First-principles data

MACE-MPA-0 (machine-learned potential) predicts that Pb2SeTe (R-3m) has a V/N of 33 Å^3/atom. DFT (r2SCAN) gives dicobalt boride (Fddd) (FM) a net magnetic moment μ of 0.9 μ_B/atom. Experiment gives Co2B (I4/mcm) a net moment of 0.54 μB/atom (at a low temperature, by magnetometry, on a single crystal). MACE-MPA-0 (machine-learned potential) predicts that Fe2MoB4 (Immm) (biaxial ε∥ = +1%, (001) plane) has an E_strained − E_unstrained of 2.797 meV per atom and an average in-plane normal stress (+ tensile, − compressive) of 5.341 GPa. DFT (r2SCAN) gives AlGaNSb (Pmn21) (remark: doubtful: the cell's symmetry or starting geometry may have kept it from a lower structure) a power reflection coefficient at 589 nm of 50.55 %, an index of refraction at 589 nm of 1.714, an absorption index k at 589 nm of 2.549, an index of refraction at 193 nm of 1.388 and an absorption index k at 193 nm of 1.913. hybrid DFT (HSE06) gives zinc silicon phosphide (Aem2) a calculated minimum direct energy gap of 0.950 eV. When ZnSiP2 (I-42d) is measured, the smallest direct gap is 2.96 eV (298 K). MACE-MPA-0 (machine-learned potential) gives Zr2SiC (P63/mmc) (+0.5% biaxial strain in the (0001) plane) an E_strained − E_unstrained of 0.721 meV per atom and an average in-plane normal stress (+ tensile, − compressive) of 1.411 GPa. PET-OMAD-S+D3(BJ) (machine-learned potential) gives Zn5MgS6 (C222) (ε_[001] = -1%, uniaxial) an E_strained − E_unstrained of 0.261 meV per atom and a uniaxial tensile stress (negative in compression) of -0.449 GPa. DFT (LDA) predicts that GaNiTa (P-62m) has a density of states within about 0.2 eV of the Fermi energy of 0.486 states/eV per atom. MACE-MPA-0 (machine-learned potential) predicts that NiCo2Ge (P4/mmm) (remark: doubtful: it relaxed to a cell whose proportions differ from the given one's by over 8%) has a minimum optical phonon frequency ω_min at the Γ point (imaginary modes negative) of 126.5 cm^-1. PET-OMat-S (machine-learned potential) predicts that Ag2BeGeS4 (I-4) (remark: without LO-TO splitting) has a maximum zone-center phonon frequency (no LO-TO splitting) of 497 cm^-1. DFT (r2SCAN) predicts that InZr6Si (P-6m2) has a V/N of 21 Å^3/atom. MACE-MPA-0 (machine-learned potential) predicts that Ti3NbC3 (Cmcm) has a Hill-averaged shear modulus GH of 140.3 GPa, a Hill-averaged Young's modulus of 353.0 GPa, a Poisson's ratio (Voigt–Reuss–Hill average) of 0.258, a longitudinal acoustic velocity (polycrystalline average) of 8.823 km/s, a polycrystalline transverse sound velocity of 5.036 km/s and a Debye characteristic temperature from elastic data of 734.1 K.